CrCuO2 (C2/m, #12), neutral H_i, 32-atom supercell / HSE06 (remark: doubtful) / calculated widest gap near the Fermi level 1.409 eV; vs measured: undoped CrCuO2 (R-3m): band gap = 3.2 eV
β-BeO, Fe_Be, sublattice concentration 1/16 / HSE06 (remark: doubtful) / calculated widest gap near the Fermi level 4.213 eV; vs measured: undoped BeO (wurtzite, P63mc): band gap = 10.6 eV
ZnLi4N2 (R-3m, #166), neutral Li_Zn, 28-atom supercell / MS1 (remark: doubtful: the moment doesn't fit the electron count, so bands are partly filled on this k-mesh) / calculated widest gap near the Fermi level 1.371 eV / calculated gap between filled and empty levels 0.000 eV
Sn2GeSi3N8 (R3m, #160) / r²SCAN+rVV10 / calculated widest gap near the Fermi level 1.994 eV / calculated gap between filled and empty levels 1.994 eV